First-principles data

crystal & space group & system & functional & remark & result & measured \\
\hline
CaRhNiSi2 & I-4m2 & - & DFT-HSE06 & - & electronic DOS in a window of about ±0.2 eV centered on the Fermi energy 0.430 states/eV per atom & - \\
BiNbO4 & Cmc21 & - & DFT-PBEsol & without LO-TO splitting & top zone-centre optical mode 857 cm^-1 & BiNbO4 (Pnna): highest zone-centre phonon = 894 cm⁻¹ (powder, Raman scattering at room temperature) \\
Sc2Zn3Al & P63/mmc & neutral Al-on-Sc antisite, 36-atom cell, from the pure elements & MACE-MPA-0 (machine-learned potential) & - & formation enthalpy 0.87 eV & - \\
BeZnS2 & Pmn21 & (010) surface, 21.7 Å film & WC & - & ionisation energy 5.94 eV & - \\
monoclinic Pt$_2$La$_3$Si$_4$(0 0 1) slab & C2/m & 8.3 Å film & DFT-PBEsol & - & calculated bandgap energy 0.00 eV & - \\
tetragonal CuZr$_4$Sc(1 1 0) slab & P4/mmm & 4.5 Å film & DFT-PBEsol & - & electronic DOS in a window of about ±0.2 eV centered on the Fermi energy 1.403 states/eV per atom & - \\
MgY2Te4 & C2/m & (010) surface, 6.4 Å film & DFT (LDA) & - & EA 4.06 eV & - \\
AlGdO$_3$ perovskite & - & aluminum-site cadmium ($\mathrm{Cd_{Al}}$), 12.5% Cd & DFT-r2SCAN & - & calculated widest band gap in the vicinity of the Fermi level 4.249 eV; calculated ε(lowest unoccupied) − ε(highest occupied) 0.000 eV & undoped AlGdO3 (Pnma): optical gap = 7.08 eV (host exciton energy) \\